Calculated properties

With RPBE, we obtain for α-Sn an atomic volume of 38.0 Å³ per atom. Experimentally, it has a volume of 34.19 Å³/atom (diffraction).
Calculations on Ga3Al3P4As2 (Pmm2) (+1% uniaxial strain along [010]) with DFT (PBEsol) yield an atomic volume of 21.5 Å³ per atom.
Calculations on WO3 (P1) with PET-OMat-S (machine-learned potential) (remark: doubtful) yield an atomic volume of 16.5 Å³ per atom. When WO3 (P21/c) is measured, the volume is 13.24 Å³/atom (diffraction).
Calculations on OsPAs (Pmn21) with MACE-MPA-0 (machine-learned potential) yield an atomic volume of 16.0 Å³ per atom.
With PET-MAD-S 1.6 (machine-learned potential), we obtain for PbSeSnTe (P4/mmm, tetragonal) (uniaxially strained by +1% along [110]) an atomic volume of 31.7 Å³ per atom.
With PET-MAD-S 1.6+D3(BJ) (machine-learned potential), we obtain for CdS (P63mc) (+1% biaxial strain in the (10-10) plane) an atomic volume of 25.2 Å³ per atom. In experiments on unstrained CdS (F-43m), the volume is 24.81 Å³/atom (diffraction).
Calculations on Hf5N6Zr (P-3m1, trigonal) with PET-OMat-S (machine-learned potential) yield an atomic volume of 11.7 Å³ per atom.
With DFT (PBE), we obtain for Hf2O8SiZr (Amm2, orthorhombic) an atomic volume of 11.3 Å³ per atom.
With SevenNet-l3i5 (machine-learned potential), we obtain for OSnYb3 (Pm-3m, cubic) an atomic volume of 21.7 Å³ per atom. As measured, it has a volume of 22.63 Å³/atom (diffraction).
With PET-OMAD-S (machine-learned potential), we obtain for ZrAg5Sn2 (Pmm2) (+2% biaxial strain in the (100) plane) (remark: doubtful: it relaxed to a cell whose proportions differ from the given one's by over 8%) an atomic volume of 19.1 Å³ per atom.
Calculations on 4H-SZn (P63mc configuration 2 prior to optimization) with DFT (PBE) yield an atomic volume of 20.1 Å³ per atom. Experimentally, it has a volume of 19.81 Å³/atom (4-layer polytype, diffraction).
With DFT (PBEsol), we obtain for ordered Hf0.25Zr0.5Ti0.25N (C2/m, monoclinic) an atomic volume of 11.1 Å³ per atom.
With rev-vdW-DF2, we obtain for MoPtTe4 (P-6m2, hexagonal) ((0001)-plane biaxial strain: -1%) an atomic volume of 25.3 Å³ per atom.
Calculations on Cd2SeTe (R3m) with DFT (PBE) yield an atomic volume of 33.0 Å³ per atom.
Calculations on CdMn3Te4 (P-3m1, trigonal) (external pressure of 1.5 GPa) with optB86b-vdW yield an atomic volume of 23.6 Å³ per atom.
With PET-OMAD-S+D3(BJ) (machine-learned potential), we obtain for HgTe (P3221) (-2.25% uniaxial strain along [1-100]) an atomic volume of 27.2 Å³ per atom. As measured, unstrained HgTe (F-43m) has a volume of 34.01 Å³/atom (diffraction).
With LAK, we obtain for Mo2As2O (R-3m) (+1.5% uniaxial strain along [0001]) an atomic volume of 21.1 Å³ per atom.
With DFT (PBEsol), we obtain for ordered Ge2.5Si0.5N4 (Pm, monoclinic) ((100)-plane biaxial strain: +1%) an atomic volume of 12.2 Å³ per atom.
Calculations on rock-salt STh with MS2 yield an atomic volume of 22.8 Å³ per atom. In experiments on it, the volume is 22.80 Å³/atom (diffraction).
Calculations on wurtzite MgTe (P63mc) (at 3 GPa) with rSCAN yield an atomic volume of 31.5 Å³ per atom. When MgTe (P63mc) at ambient pressure is measured, the volume is 33.00 Å³/atom (diffraction).
Calculations on GeIn2Li (F-43m, cubic) with r2SCAN meta-GGA yield an atomic volume of 22.0 Å³ per atom.
With DFT (PBEsol), we obtain for Ga3AlN4 (Cm) an atomic volume of 11.1 Å³ per atom.
Calculations on C3N3NbTi5 (P3m1, trigonal) with MACE-MPA-0 (machine-learned potential) yield an atomic volume of 10.0 Å³ per atom.
Calculations on FeMnNi6 (P4/mmm, tetragonal) with PET-OMat-S (machine-learned potential) yield an atomic volume of 11.2 Å³ per atom.
With DFT (PBEsol), we obtain for Ca2O6SnTi (Pmm2, orthorhombic) an atomic volume of 12.5 Å³ per atom.
Calculations on ordered CoGe0.25Si0.75 (R3, rhombohedral) ((0001)-plane biaxial strain: -2.25%) with SCAN yield an atomic volume of 10.5 Å³ per atom.
With GFN1-xTB (tight binding), we obtain for Ga3AlAs4 (R3m) (+3% uniaxial strain along [1-100]) an atomic volume of 23.8 Å³ per atom.
Calculations on Co3Cu4Pt (P3m1, trigonal) with SevenNet-0 (machine-learned potential) yield an atomic volume of 12.2 Å³ per atom.
Calculations on ordered Sn0.5Ge0.5S (Cm, monoclinic) with DFT (PBEsol) yield an atomic volume of 21.5 Å³ per atom.
With DFT (PBEsol), we obtain for ordered Hf0.5Ti0.5Ge0.5Si1.5 (C2, monoclinic) (uniaxially strained by -1% along [100]) an atomic volume of 15.1 Å³ per atom.
Calculations on S2Se2SnW (P2/m, monoclinic) (external pressure of 1 GPa) with optB88-vdW yield an atomic volume of 22.5 Å³ per atom.
With r2SCAN meta-GGA, we obtain for galena (PbS) (Fm-3m, cubic) (initial symmetry R3m) an atomic volume of 26.4 Å³ per atom. Measurements on PbS (Fm-3m) find a volume of 25.91 Å³/atom (150 K, diffraction).